Cs₂WO₃Te (Cmc2₁, #36) / r2SCAN+rVV10 / volume: 30 Å³ per atom
TlCd₂AuTe₃ (P6₃/mmc, #194) / r2SCAN+rVV10 / volume: 32 Å³ per atom
ThCoAl2 (Cmcm) / r²SCAN / volume: 18 Å³ per atom
BaLaCuTe₃ (Cmcm, #63) / GGA-PBE / volume: 34 Å³ per atom [measured: BaLaCuTe3 (Pnma): volume = 32.60 Å³/atom (diffraction)]
LuSF (R3̄m, #166) / GGA-PBE / volume: 19 Å³ per atom [measured: volume = 18.72 Å³/atom (diffraction)]
La₂Cu₃Si (P6/mmm, #191) / r²SCAN / volume: 21 Å³ per atom
Cs₃AlF₆ (Fm3̄m, #225) / GGA-PBE / volume: 21 Å³ per atom [measured: volume = 20.26 Å³/atom (diffraction)]
ZrCu2BeAl2 (Cmmm) / r²SCAN / volume: 14 Å³ per atom
SrGa₂Te₄ (Cccm, #66) / r2SCAN+rVV10 / volume: 33 Å³ per atom [measured: volume = 32.54 Å³/atom (diffraction)]
Ti₁₂O₇ (P312, #149) / r²SCAN / volume: 12 Å³ per atom
Mn₂Zn₂As₂Te (I4̄m2, #119) / r2SCAN+rVV10 / volume: 22 Å³ per atom
NiO (P63/mmc) / r²SCAN / volume: 9 Å³ per atom [measured: NiO (Fm-3m): volume = 9.08 Å³/atom (diffraction)]
CuCoF₆ (P321, #150) / r²SCAN / volume: 11 Å³ per atom
CsY2F7 (Cmmm) / HSE / volume: 18 Å³ per atom
Li₂CoCrO₄ (Imma, #74) / r2SCANh / volume: 8 Å³ per atom
CaCrP (P4/nmm, #129) / r2SCAN+rVV10 / volume: 19 Å³ per atom
CsPbI₃ (Cmcm, #63) / r2SCAN+rVV10 / volume: 45 Å³ per atom [measured: CsPbI3 (Pnma): volume = 47.46 Å³/atom (295 K, diffraction)]
V₂ReO₆ (P4₂/mnm, #136) / r2SCAN+U / volume: 10 Å³ per atom
Li₃Y₂Sb₃ (R3̄m, #166) / GGA-PBE / volume: 23 Å³ per atom
SrPtSi (P2₁/c, #14) / r²SCAN / volume: 23 Å³ per atom
SrYAgSe₃ (Cmcm, #63) / HSEsol / volume: 25 Å³ per atom
orthorhombic BiMnO₃ / r2SCAN+U / volume: 12 Å³ per atom
V₆PtSi (Pm3̄, #200) / r²SCAN / volume: 13 Å³ per atom
Si₅O₇Cl₆ (C2, #5), no spin / r²SCAN / volume: 23 Å³ per atom
RbLiLu₂O₄ (Amm2, #38) / r2SCANh / volume: 14 Å³ per atom
FeBr2·2H2O (Cm) / r2SCAN+U+rVV10 / volume: 15 Å³ per atom
Cs₂NaIrF₆ (R3̄m, #166) / r2SCAN+rVV10 / volume: 17 Å³ per atom
Na₂CuFe₂O₆ (C2, #5) / r²SCAN / volume: 11 Å³ per atom
cubic RbTaO₃ / r2SCAN+rVV10 / volume: 13 Å³ per atom [measured: RbTaO3 (C2/m): volume = 16.53 Å³/atom (diffraction)]
K₂VO₂(AsO₄) (Pmc2₁, #26) / r²SCAN / volume: 15 Å³ per atom
Be₁₃Sb (Fm3̄c, #226) / r2SCAN+rVV10 / volume: 10 Å³ per atom
P-Cu₂WS₄ / r2SCAN+rVV10 / volume: 21 Å³ per atom